Simulation summary

Heusler CuAuZn2; PBE; ρ 11.02 g/cc; average nearest-neighbor distance 2.675 Å; lattice parameter a 6.178 Å; average nearest-neighbor distance around Cu (CN = 8) 2.675 Å; average nearest-neighbor distance around Au (CN = 8) 2.675 Å [measured: a = 6.11 Å (diffraction)]